{"formula": "hexagonal Ti2PtCuAl2", "sg": "P-6m2", "xc": "HSE06", "density of states within about 0.2 eV of the Fermi energy [states/eV per atom]": 0.568}
{"formula": "tetragonal CaNi2In2", "sg": "I4/mmm", "case": "(100) slab, thickness t = 4.3 Å", "xc": "PBEsol", "surface energy σ [J/m^2]": 1.01}
{"formula": "trigonal potassium chromium disulfide", "sg": "P-3m1", "case": "(11-20) slab, thickness t = 5.4 Å", "xc": "HSE06", "maximum site-projected spin moment [μB]": 2.886}
{"formula": "spinel magnesium orthogermanate", "case": "copper substitutional on germanium, x_Cu = 12.5%", "xc": "r2SCAN", "total magnetization of the cell [μB]": 3, "maximum site-projected spin moment [μB]": 1.104}
{"formula": "tetragonal MoPd6Al", "sg": "P4/mmm", "case": "neutral missing palladium atom (next to 4 Al and 8 Pd), 32-atom supercell", "xc": "PBEsol", "average outward movement of the atoms coordinating the defect site [Å]": -0.030, "maximum atomic displacement in the host lattice [Å]": 0.047}
{"formula": "monoclinic Sr2YSbO6", "sg": "P21/c", "case": "(010) slab, thickness t = 11.7 Å", "xc": "rev-vdW-DF2", "calculated band-gap energy [eV]": 2.34}
{"formula": "rhombohedral Sc8Ge3BiTe4", "sg": "R-3m", "case": "neutral germanium-on-tellurium antisite (site 2 of 2), supercell size: 32 atoms, reference: pure elements", "xc": "HSE06", "remark": "doubtful: it includes the strain energy of another functional's geometry", "energy of formation [eV]": 1.95}
{"formula": "triclinic Sc6C2PSe3", "sg": "P-1", "case": "neutral interstitial scandium, 36-atom supercell", "xc": "PBEsol", "density of states within about 0.4 eV of the Fermi energy [states/eV per atom]": 0.348}
{"formula": "Au2Cu8Si", "case": "(100)-oriented film, approximately 13 Å thick, indexed in the unit cell of the ordered structure", "xc": "HSE06", "calculated band-gap energy [eV]": 0.00}
{"formula": "antiperovskite Ba3SnO", "sg": "Pm-3m", "case": "chlorine substitutional on oxygen, 1 out of 8", "xc": "r2SCAN", "cell length a [Å]": 5.528, "mean dopant-site bond length (CN = 6) [Å]": 3.010, "relative change in volume per atom [%]": 3.398}
{"formula": "tetragonal Sr2MnS2F2", "sg": "P-4m2", "xc": "PBEsol+DMFT", "largest screened d-shell local moment in the paramagnetic phase [μB]": 4.762, "maximum short-time (τ = 0) d-shell moment [μB]": 4.787}
{"formula": "monoclinic HfO2", "sg": "P21/c", "case": "(110) surface, 7.2 Å film", "xc": "HSE06", "surface energy σ [J/m^2]": 1.42}
{"formula": "PuRu3C", "sg": "Pm-3m", "xc": "PBEsol", "cell length a [Å]": 4.107, "expt.": "a = 4.136 Å (polycrystal, X-ray diffraction)"}
{"formula": "tetragonal Ta5Mo4", "sg": "I4/mmm", "case": "(110) slab, thickness t = 20.4 Å", "xc": "LDA", "density of states within about 0.2 eV of the Fermi energy [states/eV per atom]": 0.750}
{"formula": "tetragonal AgH4WNS4", "sg": "I-4", "xc": "vdW-DF", "calculated widest band gap in the vicinity of the Fermi level [eV]": 1.679, "calculated ε(lowest unoccupied) − ε(highest occupied) [eV]": 1.679}
{"formula": "CuInTe2", "sg": "Pmn21", "xc": "r2SCAN", "cell length a [Å]": 4.423, "unit cell dimension b [Å]": 8.860, "unit cell dimension c [Å]": 6.216, "calculated density [g/cm³]": 5.911, "average nearest-neighbor distance ⟨dNN⟩ [Å]": 2.633, "average distance from Cu to its 4 nearest neighbors [Å]": 2.592, "expt.": "CuInTe2 (chalcopyrite, I-42d): density 6.02 g/cm³"}